Simulation summary

[WC] silicon dioxide in I4/mmm, uniaxial [100] strain of -3%: calculated band gap = 6.65 eV; vs measured: unstrained SiO2 (amorphous): band gap = 8.9 eV (approximate)
[PET-OMat-S+D3(BJ) (machine-learned potential)] ordered ZnSe₀.₅Te₀.₅ in P3m1: elastic Debye temperature = 223.4 K
[PET-OMAD-S (machine-learned potential)] Cu₃Ni₂ in C2/m, -3% isotropic strain within the (001) plane: volume = 10.6 Å³ per atom
[DFT (PBE)] 3C-SiC in F-43m, at 7.5 GPa: mean electronic relative permittivity = 6.867, long-wavelength refractive index (mean over directions) = 2.621, birefringence (extraordinary less ordinary index) = 0.000; vs measured: SiC (3C, F-43m) at ambient pressure: electronic permittivity = 6.52 (300 K); SiC (moissanite, P63mc) at ambient pressure: size of the birefringence = 0.043 (synthetic); SiC (β, F-43m) at ambient pressure: refractive index = 2.63 (at 589 nm)
[DFT (LDA)] Al₄Ni₄CoMn in P4mm: calculated band gap = 0.00 eV
[DFT (PBEsol)] Al₂ScYN₄ in P4/mmm: volume = 11.0 Å³ per atom
[DFT (r2SCAN)] PZO in P4mm, +2.4% isotropic strain within the (100) plane: energy relative to the unstrained cell = 11.21 meV/atom, mean in-plane stress, positive in tension = 4.723 GPa
[DFT (LDA)] Al₃AsSb₂ in I4̄m2 (remark: without LO-TO splitting): highest zone-center phonon = 354 cm⁻¹
[rSCAN] ordered PtGe₀.₅Si₀.₅ in P4/mmm, external pressure of 8 GPa: density of states within about 0.2 eV of the Fermi level = 0.441 states/eV per atom, mean Fermi velocity = 7.019 10⁵ m/s
[DFT (PBEsol)] Ba2SrTi3O9 in Cmmm, -1.6% uniaxial strain along [100] (remark: doubtful): hole mass (harmonic mean over directions) = 1.109 m_e
[DFT (r2SCAN)] tetragonal rutile vanadium dioxide, ferromagnetic: magnetic moment = 0.33 μB per atom
[optB86b-vdW] PbPS₃, two-dimensional crystal: electron affinity = 4.20 eV
[DFT (r2SCAN)] ordered CsCl₀.₅Br₀.₅ in P4/mmm, -3% isotropic strain within the (001) plane: volume = 36.5 Å³ per atom
[DFT (PBEsol)] lanthanum niobate in P4̄m2 (remark: doubtful): electron effective mass = 0.65 electron masses
[MACE-MPA-0+D3(BJ) (machine-learned potential)] lutetium tantalate in P4̄2₁m: volume = 12.7 Å³ per atom; vs measured: LuTaO4 (P2/c): volume = 11.92 Å³/atom (diffraction)
[DFT (PBE)] w-boron nitride in P6₃mc, +1% isotropic strain within the (101̄0) plane (remark: without LO-TO splitting): highest zone-center phonon = 1097 cm⁻¹; vs measured: unstrained BN (hexagonal, AA' stacking, P63/mmc): highest zone-centre phonon = 1367 cm⁻¹ (infrared spectroscopy)
[DFT (r2SCAN)] HgY in Pm3̄m: volume = 25.4 Å³ per atom; vs measured: volume = 24.92 Å³/atom (diffraction)
[DFT (PBE)] AlOs₂Ta in Fm3̄m, constrained to the VOs₂Al lattice (remark: without LO-TO splitting): highest zone-center phonon = 357 cm⁻¹
[r²SCANh] PbSrSbI in R3m, constrained to the SrPbAsI lattice: calculated band gap = 1.98 eV
[DFT (PBE)] SnZnCl₆ in R3̄: electron effective mass = 0.53 electron masses
[PET-OMat-S (machine-learned potential)] Ni₆PtMn in P4/mmm: lowest optical phonon at the zone centre (negative if imaginary) = 117.1 cm⁻¹
[DFT (PBE)] L12 Zn₃Ti in Pm3̄m: bulk modulus = 100 GPa
[DFT (PBEsol)] cerium tritelluride, two-dimensional crystal (remark: doubtful): magnetic moment = 0.18 μB per atom
[DFT (PBEsol)] ordered GaSe₀.₅S₀.₅, two-dimensional crystal: lattice constant a = 3.655 Å, lattice constant b = 6.321 Å, mean distance to the nearest neighbour = 2.363 Å, height between the outermost atoms = 4.867 Å